Calculated properties

Calculations on orthorhombic Mg2PN3 [Cmc2_1] with HSE06 yield an average volume per atom of 11 Å³ per atom. Measurements on Mg2PN3 (Cmc21) find a volume of 10.87 Å³/atom (diffraction). Calculations on tetragonal ZrSr2O2Se2 [I4/mmm] with r2SCAN yield an average volume per atom of 21 Å³ per atom. With PET-OMat-S (machine-learned potential), we obtain for monoclinic Ir3RbO6 [C2/m] an average volume per atom of 17 Å³ per atom. Calculations on rhombohedral PdRbF6 [R-3m] with optPBE-vdW yield an average volume per atom of 16 Å³ per atom.